Simulation summary

According to DFT-PBEsol, tetragonal BaCdCu2Zn (No. 119) (remark: doubtful: it relaxed to a cell whose proportions differ from the given one's by over 8%) has a lowest optical-branch frequency at the BZ center (negative for an imaginary mode) of 80.19 cm-1.

At the HSEsol level, trigonal SrGa2H2 (No. 164) shows an electronic DOS in a window of about ±0.2 eV centered on the Fermi energy of 0.027 states/eV per atom.

At the rVV10 level, MnGaGe (P4/nmm) (-3.6% biaxial strain in the (100) plane, other dimensions held) shows an electronic DOS in a window of about ±0.2 eV centered on the Fermi energy of 0.563 states/eV per atom, a spin polarization P close to the Fermi level of -50.83 % and a maximum local spin moment of 1.745 Bohr magnetons. In experiments on unstrained MnGaGe (Cu2Sb type, P4/nmm), the ordered moment is 1.66 μB (for Mn, M(I) site).

At the DFT (r2SCAN) level, orthorhombic ZrGeO4 (No. 65) (at 6 GPa) shows an atomic volume of 10.9 Å³/atom. When ZrGeO4 (I41/a) at ambient pressure is measured, the volume is 10.41 Å³/atom (diffraction).

According to DFT (LDA), rhombohedral ScAlSb2S6 (No. 160) has an enthalpy of formation of -0.94 eV atom⁻¹.

According to rVV10, AgNCO (P21/m) (+2% biaxial strain in the (001) plane, other dimensions held) has an E_strain of 1.482 meV/atom and a ⟨σ_∥⟩ (tension positive) of 0.748 GPa.

At the r2SCAN+SOC level, monoclinic Cu2NiSiO4 (No. 10) (+1.6% uniaxial strain along [001]) shows a theoretical bandgap energy of 1.58 eV.

At the DFT-PBEsol level, tetragonal SrCaSF2 (No. 123) (2 + 2 superlattice) shows an atomic volume of 17.5 Å³/atom.